{"formula": "InCo4Fe3", "sg": "#123", "xc": "r2SCAN+DMFT at 600 K with a fixed double counting", "magnetic ions' share of the states at the poorer edge of the gap by DMFT, taken as 0 if there is no gap or a wide band sets it [%]": 0.00, "mean lasting moment of the Fe atoms by DMFT [μB]": 2.50}
{"formula": "wurtz-stannite MgCu2SiS4", "xc": "HSE06", "theoretical least direct gap [eV]": 3.07, "lab value": "band gap 3.2 eV (orthorhombic)"}
{"formula": "Y3C2", "sg": "#164", "xc": "isotropic Eliashberg theory in r2SCAN", "superconducting temperature by isotropic Eliashberg theory in r2SCAN [K]": 0.0}
{"formula": "CeK2Te3O12", "sg": "#166", "xc": "r2SCAN", "magnetic moment [μB per atom]": 0.00}
{"formula": "PtTaSi", "sg": "#62", "xc": "r2SCAN", "bulk modulus [GPa]": 240}
{"formula": "SnCd2GeP4", "sg": "#82", "xc": "r2SCAN+rVV10", "density [g/cm³]": 4.73, "energy above competing phases [meV/atom]": 4, "cohesive energy [eV/atom]": 3.20}
{"formula": "Fe13Ge2", "sg": "C2/m", "case": "(10-1) surface", "xc": "r2SCAN", "surface energy [J/m²]": 2.34}
{"formula": "InLuO3", "sg": "#185", "case": "(11-20) slab", "xc": "r2SCAN", "ionization energy [eV]": 5.95}
{"formula": "CdVO3", "sg": "Pnma", "xc": "r2SCAN+U", "largest atomic moment [μB]": 0.73, "magnetisation [T]": 0.17, "lead of parallel spins over the best other order [meV per magnetic atom]": 1, "lab value": "net moment 0.2 μB/atom (roughly, at 2 K, by SQUID magnetometry, on a polycrystal)"}
{"formula": "In3AsP2", "sg": "#9", "xc": "r2SCAN+rVV10", "shear modulus [GPa]": 32, "Young's modulus [GPa]": 83}
{"formula": "Na8As2Se", "sg": "#12", "case": "(100) slab", "xc": "r2SCAN+rVV10", "surface energy [J/m²]": 0.42}
{"formula": "AlFe3Mn", "sg": "#14", "case": "(010) slab, another cut", "xc": "r2SCAN", "surface energy [J/m²]": 2.12}
{"formula": "TaZrP", "sg": "#62", "xc": "r2SCAN+rVV10", "magnetic moment [μB per atom]": 0.00}
{"formula": "LaSb5O9", "sg": "#8", "xc": "r2SCAN+rVV10", "formation energy [eV per atom]": -1.76}
{"formula": "Ga2Ru2CaB", "sg": "#123", "xc": "r2SCAN", "density [g/cm³]": 6.85, "energy above competing phases [meV/atom]": -71, "cohesive energy [eV/atom]": 4.96, "states at Fermi level [per eV per atom]": 0.34}
{"formula": "Na2CeO3", "sg": "C2/c", "xc": "r2SCAN", "shear modulus [GPa]": 37, "Young's modulus [GPa]": 94}